Formula; Symmetry; System; Functional; Remark; Result; observed
Na₂La₂Se₃S; Cm; -; PBEsol+D3(BJ); -; volume 26 Å³ per atom; -
Nb₃W₂; Fmmm; -; SG4; -; computed band gap 0.0 eV; -
orthorhombic indium monosulfide; -; -; PBEsol on HSE06 bands + spin-orbit coupling; -; "electron mobility at 300 K (mean over directions) 189.6 cm²/(V s); hole mobility at 300 K (mean over directions) 138.3 cm²/(V s)"; electron mobility = 50 cm²/(V s) (single crystal, 295 K, Hall mobility, Hall effect)
Mg₂RhAu₄; I4/mmm; -; DFT-HSE06; -; lowest optical phonon at the zone centre (negative if imaginary) 46.15 cm⁻¹; -
Au2P2TeSe3; P1; -; rVV10; -; energy of formation 0.0 eV per atom; -
CsH₂SI; Pmma; -; PET-OMat-S (machine-learned potential); doubtful: it relaxed to a cell whose proportions differ from the given one's by over 8%; energy of formation -0.8 eV per atom; -
Zr2InAl; P4/mmm; -; DFT-PBEsol; -; "elastic constant C13 73.90 GPa; elastic constant C33 171.3 GPa; elastic constant C44 85.42 GPa; Drude plasma energy (mean over directions) 4.580 eV; Drude plasma energy (in the basal plane) 5.234 eV; Drude plasma energy (along c) 2.854 eV"; -
Pt₂Si (diplatinum silicide); I4/mmm; (100)-plane biaxial strain: -1.2%; DFT-HSE06; -; "density of states within about 0.2 eV of the Fermi level 0.213 states/eV per atom; mean Fermi velocity 12.06 10⁵ m/s; energy relative to the unstrained cell 4.386 meV/atom; mean in-plane stress, positive in tension -3.805 GPa"; -
K₅H₃F₂; C2/m; -; DFT-r2SCAN; -; mean electron mass 0.98 electron masses; -
α-tellurium dioxide; P4₁2₁2; +2.4% [100] uniaxial strain, lateral dimensions fixed; DFT-PBEsol; without LO-TO splitting; top optical phonon 723 cm⁻¹; unstrained TeO2 (alpha-TeO2 tetragonal, P41212): highest zone-centre phonon = 784 cm⁻¹ (single crystal, polarized Raman)
CuAl; P6/mmm; -; optB86b-vdW; -; energy of formation -0.1 eV per atom; CuAl (η2, C2/m): formation enthalpy = -39.9 kJ/mol
CsZn₄BiAs₂; P4/mmm; at a pressure of 1 GPa; DFT-HSE06; -; volume 25 Å³ per atom; -